DFT results

revPBE+SOC gives PtW (space group No. 123) (ε_[110] = -4.5%, uniaxial) a density of states N(E) averaged over approximately E_F ± 0.2 eV of 0.683 states/eV per atom and a mean Fermi speed of 4.471 10⁵ m/s.

vdW-DF2 gives a free-standing 2D crystal of Sn₂ZrHfSe₈ (uniaxially strained in-plane by +2.4%, normal to a shortest lattice vector) (remark: doubtful) an E_vac − E_F of 6.1 eV.

MACE-MPA-0 (machine-learned potential) gives YTaO4 (space group Cmmm) (remark: without LO-TO splitting) a top zone-centre optical mode of 771 cm^-1. As measured, YTaO4 (C2/c) has a highest zone-centre phonon of 825 cm⁻¹ (powder, Raman at room temperature).

rigid-ion Morse (force field) gives SnGe₂SiO₈ (space group No. 44) (under biaxial strain of +3% in the (100) plane) an energy relative to the unstrained structure of 18.78 meV/atom and an avg. in-plane stress (+ = tension) of 8.903 GPa.

r2SCAN+rVV10 gives CuCdAuLa (space group No. 216) (external pressure of 8 GPa) a density of states N(E) averaged over approximately E_F ± 0.2 eV of 0.807 states/eV per atom and a mean Fermi speed of 4.902 10⁵ m/s.

DFT-PBEsol predicts that Na2CO3 (space group C2/m) (-0.75% biaxial strain in the (001) plane) has an atomic volume of 11 Å³/atom. In the lab, unstrained Na2CO3 (C2/m) shows a volume of 11.52 Å³/atom (diffraction).

GLLB-SC gives CsKClI (space group No. 123) (external pressure of 0.5 GPa) (remark: doubtful) a hole eff. mass (directional harmonic avg.) of 1.004 mₑ.

DFT-PBEsol gives SnGeSi2O8 (space group Imm2) an average electron effective mass of 0.30 mₑ.

PBE+U gives NaCoCl3 (space group Cmcm) a net spin moment of 0.6 Bohr magnetons per atom.

SevenNet-l3i5 (machine-learned potential) gives InAlO3 (space group R32) a formation energy per atom of -2.2 eV atom⁻¹.

DFT-PBEsol gives RbAlO₂ (rubidium aluminate) (space group No. 227) (using the CsAlO₂ cell parameters) a Poisson's ratio (Hill) of 0.294, a longitudinal sound velocity v_l (polycrystalline) of 6.240 km s⁻¹, a v_t (polycrystal) of 3.371 km s⁻¹ and an elastic Debye temperature θ_D of 437.9 K.

PBE+U predicts that FeKRb₂O₃ (space group No. 12) has a maximum spin magnetic moment on a single atom of 4.130 μ_B.